Calculated properties

Ge3C (P3m1) by GFN1-xTB (tight binding) (remark: without LO-TO splitting) → top optical phonon 499 cm-1
CsCl-type RuSi (Pm-3m), -1% biaxial strain in the (001) plane by PET-OMat-S (machine-learned potential) → energy relative to the unstrained cell 4.475 meV/atom, mean in-plane stress, positive in tension -5.713 GPa
MgCdSe2 (P3m1) by r2SCAN+D3(BJ) → theoretical smallest direct gap 1.949 eV
Ge1 Se2 Sn1 Te1 (R3m) by rVV10 → volume 27.6 Å³/atom
Cs1 Ga1 Te2 (C2/c), -3% biaxial strain in the (010) plane by PBEsol → volume 37.3 Å³/atom; vs measured: unstrained Cs1 Ga1 Te2 (C2/c): volume = 38.40 Å³/atom (diffraction)
N4 Ti3 Zr1 (R-3m), -1.6% biaxial strain in the (0001) plane by GFN1-xTB (tight binding) → volume 9.3 Å³/atom
Co3 Ga1 Gd3 (Cmcm) by PBE+U → largest spin moment on one atom 7.010 μB
6H-SiC, -1.2% biaxial strain in the (11-20) plane by PBEsol → energy relative to the unstrained cell 5.210 meV/atom, mean in-plane stress, positive in tension -6.740 GPa
Pb6 S3 Se1 Te2 (P2/m), +1.5% biaxial strain in the (001) plane by PBE → energy relative to the unstrained cell 2.823 meV/atom, mean in-plane stress, positive in tension 0.969 GPa
Co1 Ni1 Ru1 Si6 (P3m1) by PBEsol → energy of formation -0.46 eV/atom
Ag1 Bi1 Cu1 Sn1 (P3m1) by PET-OMat-S (machine-learned potential) (remark: without LO-TO splitting) → top optical phonon 173 cm-1
Mo3 N4 Ti1 (P-6m2) by PBEsol → lowest optical phonon at the zone centre (negative if imaginary) 132.1 cm⁻¹
Hg1 S2 Zn1 (P2) by HSE06@PBE → theoretical smallest direct gap 1.426 eV
Pb6 S1 Se2 Te3 (C2/m) by LDA (remark: doubtful) → mean electron mass 0.12 m_e
Bi1 Ca2 O6 Ti1 (Fm-3m), on the lattice of Sr2TiBiO6 by PBEsol → mean distance to the nearest neighbour 2.158 Å, mean distance from the Ca site to its 12 nearest neighbours 2.905 Å
SrCd2As2 (P-3m1) by LDA → lowest optical phonon at the zone centre (negative if imaginary) 65.34 cm⁻¹
B3 LiCl by PBE+D3 → volume 20.0 Å³/atom; vs measured: LiCl (Fm-3m): volume = 17.00 Å³/atom (diffraction)
Fe2 N1 Ni2 (P4/mmm) by MACE-MPA-0 (machine-learned potential) (remark: without LO-TO splitting) → top optical phonon 495 cm-1
O2 Sn1 Zn1 (P4mm) by optB88-vdW → elastic constant C11 86.11 GPa, elastic constant C12 83.89 GPa, elastic constant C13 5.54 GPa, elastic constant C33 8.23 GPa, elastic constant C44 -8.56 GPa
O14 P4 V2 Zn1 (P-1) by PBEsol+U → largest spin moment on one atom 1.889 μB
Mg2 O5 Zn3 (R3m), at 4.5 GPa by LDA → hole mass (harmonic mean over directions) 0.847 m_e
TaWO4 (Pmn21) by PBEsol → energy of formation -2.28 eV/atom
Ba2BiNbO6 (P4/mmm), at 4.5 GPa by WC → density of states within about 0.2 eV of the Fermi level 0.128 states/eV per atom
Cd4HgSSe4 (R3m), at 2 GPa by PBEsol → volume 26.7 Å³/atom
KLaHf2O6 (Amm2), started as Cm by PW91 → energy relative to the Amm2 structure 0.00 meV/atom
C1 Nb2 P1 (Pmc21), at 4.5 GPa by PET-MAD-S 1.6 (machine-learned potential) → volume 13.9 Å³/atom
Ag1 Cu2 Sn1 (P-6m2) by PET-OMat-S (machine-learned potential) → energy of formation 0.16 eV/atom
Ga1 Ge2 Sb1 Te5 (P3m1), at 2 GPa by PBEsol → theoretical band gap 0.00 eV
Ge2 La1 (P-3m1) by TPSS → density of states within about 0.2 eV of the Fermi level 0.605 states/eV per atom, mean Fermi velocity 5.782 10⁵ m/s
O5 V2 (I4/mmm), at 2.5 GPa by r²SCAN → volume 15.0 Å³/atom; vs measured: O5 V2 (Pmmn) at ambient pressure: volume = 12.80 Å³/atom (292 K, diffraction)
Mo1 Te4 W1 (P-6m2) by LDA → volume 23.8 Å³/atom
W2MoO9 (Cmmm) by PBE → longest distance from W to its first shell of neighbours 1.921 Å